Computed values

Formula & Symmetry & Case & Theory & Remark & Result & experimental value \\
\hline
rhombohedral BaTiO3 & R3m & -0.8% uniaxial strain along [0001] & DFT-PBEsol & - & lattice constant a 5.663 Å; lattice constant c 6.900 Å; density 6.061 g/cm³; mean distance to the nearest neighbour 2.063 Å; shortest distance from O to its first shell of neighbours 1.888 Å; longest distance from O to its first shell of neighbours 1.888 Å & unstrained BaTiO3 (rhombohedral, R3m): a = 5.656, c = 6.951 Å (hexagonal axes); unstrained BaTiO3 (tetragonal, P4mm): density 6000 kg/m³ \\
Sr$_{2}$TaSnO$_{6}$ & P4/mmm, No. 123 & - & DFT-PBEsol & - & density 6.915 g/cm³; mean distance to the nearest neighbour 2.181 Å; lattice constant a 4.085 Å; lattice constant c 8.215 Å; mean distance from the Ta site to its 6 nearest neighbours 2.014 Å & - \\
Pt$_{2}$Ni$_{2}$GeSi$_{3}$ & Pm, No. 6 & - & PET-OMat-S (machine-learned potential) & without LO-TO splitting & top optical phonon 387 cm-1 & - \\
CdSiCS & P3m1, No. 156 & ε = -1.5% along [0001], all other strain components zero & DFT-PBEsol & without LO-TO splitting & top optical phonon 653 cm-1 & - \\
Li$_{4}$TaBiNb$_{2}$O$_{12}$ & R3, No. 146 & under uniaxial strain of -1.5% in the [0001] direction & r2SCAN+D3(BJ) & - & volume 10.5 Å³/atom & - \\
Al$_{6}$NP$_{5}$ & C222, No. 21 & - & GFN1-xTB (tight binding) & - & volume 19.9 Å³/atom & - \\
antiperovskite Ni$_{3}$ZnN & - & lattice parameters set to Mn$_{3}$ZnN values & PET-OMat-S (machine-learned potential) & without LO-TO splitting & top optical phonon 547 cm-1 & - \\
YAl2 & Fd-3m & - & DFT (LDA) & - & energy of formation -0.59 eV/atom & formation enthalpy -160.4 kJ/mol, or -0.5542 eV/atom (Calvet calorimetry) \\